Computed values

With r²SCANh, we obtain for Cd₄MgTe₅ (space group I4̄m2) (-2% biaxial strain in the (001) plane) a V/N of 34.3 Å3/atom.

With HSE06, we obtain for Al₂Ru (space group I4/mmm) (-1.5% uniaxial strain along [110]) a V/N of 13.5 Å3/atom.

Calculations on W3VN4 (space group Pm) with r2SCAN yield a V/N of 11.5 Å3/atom.

With r2SCAN, we obtain for SnPtLa (space group P6̄m2) (-1.2% biaxial strain in the (11-20) plane) a V/N of 24.8 Å3/atom. As measured, unstrained SnPtLa (Pnma) has a volume of 23.63 Å³/atom (diffraction).